Computed values

Nb2AlC MAX phase / DFT (PBEsol) / DOS near EF (about ±0.2 eV) 0.393 states/eV per atom
tetragonal AuZn2Ag (P4/mmm) / TM / volume per atom 15.2 A^3/atom [lab value: AuZn2Ag (Fm-3m): volume = 15.60 Å³/atom (diffraction)]
Mg4SnSiO8 (P3m1), -1% uniaxial strain along [1-100] / HSE03 / theoretical bandgap energy 4.52 eV
tetragonal Be2HgZn2Te5 (I-4m2) / evGW0@r2SCAN / theoretical bandgap energy 2.24 eV